K4ZnBi2 (C2221): calculated and measured properties

Volume. Calculations give 42.89 Å³/atom with PET-OMat-S (machine-learned potential), 39.82 Å³/atom with r2SCAN+rVV10, 41 Å³/atom with r2SCAN, 39.45 Å³/atom with WC and 39.64 Å³/atom with PBEsol. Experiment gives 40.82 Å³/atom (293 K, diffraction).